At the SCAN level, lithium selenate (Li2SeO4) (space group P4122) shows a volume of 9.6 Å³ per atom. When Li2SeO4 (R-3) is measured, the volume is 12.41 Å³/atom (diffraction).
According to r2SCAN+D4, the GaAlAsSb (11-20) surface (space group R3m) (6.3 Å thick film) has an ionization potential of 5.19 eV.